Calculated properties

Q: What does DFT (PBEsol) give for cubic CuSnBi (No. 216)?
A: The volume is 24 Å³ per atom.

Q: What does r2SCAN meta-GGA give for GeSi7 (R3m)?
A: The volume is 20 Å³ per atom.

Task: estimate the r²SCAN+rVV10 result for trigonal Sb2S3 (No. 164).
Answer: volume 25 Å³ per atom
As measured, Sb2S3 (Pnma) has a volume of 24.38 Å³/atom (293 K, diffraction).

Task: estimate the BEEF-vdW result for YAg2Si2 (Fmmm).
Answer: volume 19 Å³ per atom

Q: What does SCAN+rVV10 give for tetragonal InGa2Sb3 (No. 119) (P = 3 GPa)?
A: The volume is 29 Å³ per atom.

Task: estimate the r²SCAN+D3(BJ) result for rhombohedral InAl6N7 (No. 160) (uniaxial strain ∥ [0001]: +0.5%).
Answer: volume 11 Å³ per atom

Q: What does HSEsol give for tetragonal Zn5Cu4 (No. 139) (P = 12 GPa)?
A: The volume is 12 Å³ per atom.

Task: estimate the r²SCAN+SOC result for trigonal Sc2AgGa3 (No. 156).
Answer: volume 18 Å³ per atom

Q: What does r2SCAN meta-GGA give for tetragonal MgZnO2 (No. 115)?
A: The volume is 12 Å³ per atom.

Task: estimate the optB88-vdW result for cubic MnCo (No. 221) ((110)-plane biaxial strain: +2.4%).
Answer: volume 12 Å³ per atom

Task: estimate the r2SCAN meta-GGA result for Ir3Cu (Pmmm).
Answer: volume 14 Å³ per atom

Task: estimate the AM05 result for rhombohedral CsVCl6 (No. 148).
Answer: volume 31 Å³ per atom

Q: What does r²SCAN+rVV10 give for Cu2As (P4/nmm)?
A: The volume is 14 Å³ per atom.
Experimentally, Cu2As (P4/nmm) has a volume of 14.21 Å³/atom (diffraction).

Q: What does HSEsol give for TiAl (Cmcm)?
A: The volume is 16 Å³ per atom.

Q: What does DFT (PBEsol) give for tetragonal InGeGaTe3 (No. 107)?
A: The volume is 27 Å³ per atom.

Q: What does PET-OMat-S (machine-learned potential) give for rhombohedral CdCo3O4 (No. 166) (remark: not the ground state)?
A: The volume is 11 Å³ per atom.

Q: What does DFT (PBEsol) give for InGaO3 II ((11-20)-plane biaxial strain: -0.8%)?
A: The volume is 11 Å³ per atom.
When unstrained InGaO3 (P63/mmc) is measured, the volume is 11.42 Å³/atom (diffraction).

Q: What does WC give for tetragonal TiAs (No. 129)?
A: The volume is 17 Å³ per atom.

Task: estimate the r2SCAN meta-GGA result for Al3BSb4 (Pmm2).
Answer: volume 26 Å³ per atom

Q: What does r2SCAN meta-GGA give for cubic MgScCu2 (No. 225)?
A: The volume is 16 Å³ per atom.

Q: What does mBEEF give for cubic LaYInZn (No. 216)?
A: The volume is 27 Å³ per atom.

Q: What does DFT (PBEsol) give for monoclinic BaSr3C8 (No. 5)?
A: The volume is 20 Å³ per atom.

Q: What does vdW-DF3-opt1 give for triclinic Mg5ZnS2Se2Te2 (No. 1)?
A: The volume is 26 Å³ per atom.

Task: estimate the MS-B86bl result for orthorhombic PdAuAgIn (No. 47).
Answer: volume 17 Å³ per atom

Q: What does HSE06 hybrid DFT give for rhombohedral CoPtF6 (No. 148) (P = 3 GPa)?
A: The volume is 12 Å³ per atom.
In the lab, CoPtF6 (R-3) at ambient pressure shows a volume of 12.46 Å³/atom (diffraction).

Task: estimate the BLYP result for hexagonal Hf2Ta2Al3 (No. 191).
Answer: volume 19 Å³ per atom

Task: estimate the MACE-MPA-0 (machine-learned potential) result for rhombohedral InAl2BSb4 (No. 160).
Answer: volume 29 Å³ per atom

Task: estimate the HSE06+D3(BJ) result for orthorhombic NbPtMo2Se8 (No. 25).
Answer: volume 19 Å³ per atom

Task: estimate the PET-OMat-S+D3(BJ) (machine-learned potential) result for trigonal Ga2TeS (No. 164).
Answer: volume 26 Å³ per atom

Task: estimate the r²SCAN+D3(BJ) result for YTiAl4 (F-43m).
Answer: volume 18 Å³ per atom

Q: What does GAM give for tetragonal Hf5TiSn2 (No. 139)?
A: The volume is 21 Å³ per atom.

Q: What does PBEsol0 give for tetragonal LiZn2ScSe4 (No. 121)?
A: The volume is 24 Å³ per atom.